{"compound": "tetragonal CoAl3", "space_group": "P4/mmm, No. 123", "method": "MACE-MPA-0 (machine-learned potential)", "remark": "without LO-TO splitting", "top zone-centre optical mode [cm^-1]": 276}
{"compound": "MoSnSe4", "space_group": "P2/m", "method": "LDA", "remark": "without LO-TO splitting", "top zone-centre optical mode [cm^-1]": 253}
{"compound": "Li6O2ClBr", "space_group": "P4/mmm", "method": "LDA", "remark": "without LO-TO splitting", "top zone-centre optical mode [cm^-1]": 598}
{"compound": "Ba2SnTiO6", "space_group": "Fm-3m", "system": "+2% biaxial strain in the (001) plane", "method": "rigid-ion Morse (force field)", "remark": "without LO-TO splitting", "top zone-centre optical mode [cm^-1]": 779}
{"compound": "rhombohedral MgScAlO4", "space_group": "R3m, No. 160", "experiment": "MgScAlO4 (alloy, R-3m): highest zone-centre phonon 840 cm⁻¹ (polarised Raman scattering)", "method": "PBE", "remark": "without LO-TO splitting", "top zone-centre optical mode [cm^-1]": 701}
{"compound": "alpha-plumbous oxide", "system": "under biaxial strain of -0.5% in the (001) plane", "method": "LDA", "remark": "without LO-TO splitting", "top zone-centre optical mode [cm^-1]": 442}
{"compound": "tetragonal ordered HgS0.5Se0.5", "space_group": "P-4m2, No. 115", "system": "under biaxial strain of +0.5% in the (001) plane", "method": "MACE-MPA-0 (machine-learned potential)", "remark": "without LO-TO splitting", "top zone-centre optical mode [cm^-1]": 200}
{"compound": "monoclinic Ge2Si", "space_group": "C2/m, No. 12", "system": "under biaxial strain of -0.5% in the (001) plane", "method": "Tersoff (force field)", "remark": "without LO-TO splitting", "top zone-centre optical mode [cm^-1]": 504}
{"compound": "trigonal ordered Mg0.5Zn0.5O", "space_group": "P3m1, No. 156", "system": "shear strain of +1.5% between the [1-100] and [11-20] directions", "method": "rigid-ion Morse (force field)", "remark": "without LO-TO splitting", "top zone-centre optical mode [cm^-1]": 637}
{"compound": "orthorhombic elemental phosphorus (P)", "space_group": "Cmce, No. 64", "system": "P = 0.5 GPa", "experiment": "P (orthorhombic A17 black phosphorus, Cmce) at ambient pressure: highest zone-centre phonon 467 cm⁻¹ (Raman)", "method": "PBE+D3(BJ)", "remark": "without LO-TO splitting", "top zone-centre optical mode [cm^-1]": 461}
{"compound": "CdHgBr4", "space_group": "P-4m2", "system": "+2% biaxial strain in the (001) plane", "method": "PBE+D3(BJ)", "remark": "without LO-TO splitting", "top zone-centre optical mode [cm^-1]": 181}
{"compound": "monoclinic Ti3NbSi8", "space_group": "Cm, No. 8", "method": "PET-OMat-S (machine-learned potential)", "remark": "without LO-TO splitting", "top zone-centre optical mode [cm^-1]": 443}
{"compound": "LiMg2Pt", "space_group": "Fm-3m", "method": "r²SCAN", "remark": "without LO-TO splitting", "top zone-centre optical mode [cm^-1]": 369}
{"compound": "GaAlSb2", "space_group": "R3m", "system": "-2.4% biaxial strain in the (0001) plane", "method": "PET-OMAD-S (machine-learned potential)", "remark": "without LO-TO splitting", "top zone-centre optical mode [cm^-1]": 324}
{"compound": "trigonal MnCoPI", "space_group": "P3m1, No. 156", "method": "PET-OMat-S (machine-learned potential)", "remark": "without LO-TO splitting", "top zone-centre optical mode [cm^-1]": 330}
{"compound": "MgInAlO4", "space_group": "R3m", "method": "PBEsol+U", "remark": "without LO-TO splitting", "top zone-centre optical mode [cm^-1]": 701}
{"compound": "CdZnAsI", "space_group": "R3m", "method": "PBEsol+D3", "remark": "without LO-TO splitting", "top zone-centre optical mode [cm^-1]": 259}
{"compound": "tetragonal rubidium tetrabromopalladate(II) (Rb2PdBr4)", "space_group": "P4/mmm, No. 123", "method": "PET-OMat-S (machine-learned potential)", "remark": "without LO-TO splitting", "top zone-centre optical mode [cm^-1]": 237}
{"compound": "tetragonal TiMoRu2", "space_group": "P4/mmm, No. 123", "system": "in the unit cell of TiNbRu2", "method": "PBEsol", "remark": "without LO-TO splitting", "top zone-centre optical mode [cm^-1]": 272}
{"compound": "orthorhombic ordered W0.5Mo0.5", "space_group": "Cmmm, No. 65", "system": "+0.8% [001] uniaxial strain", "method": "PBE", "remark": "without LO-TO splitting", "top zone-centre optical mode [cm^-1]": 237}
{"compound": "InGaN2", "space_group": "P-4m2", "system": "+5.4% shear strain between [110] and [001]", "method": "GFN1-xTB (tight binding)", "remark": "without LO-TO splitting", "top zone-centre optical mode [cm^-1]": 441}
{"compound": "rhombohedral ordered Mg0.5Hg0.5S", "space_group": "R3m, No. 160", "system": "under biaxial strain of -1.5% in the (0001) plane", "method": "vdW-DF-cx", "remark": "without LO-TO splitting", "top zone-centre optical mode [cm^-1]": 347}
{"compound": "Hf2Si2Ge3C", "space_group": "Fmm2", "method": "PET-OMat-S (machine-learned potential)", "remark": "without LO-TO splitting", "top zone-centre optical mode [cm^-1]": 707}
{"compound": "rutile TiO2", "space_group": "P42/mnm", "system": "-3% biaxial strain in the (100) plane", "experiment": "unstrained TiO2 (rutile, P42/mnm): highest zone-centre phonon 826 cm⁻¹ (B2g, highest Raman-active mode)", "method": "LDA", "remark": "without LO-TO splitting", "top zone-centre optical mode [cm^-1]": 831}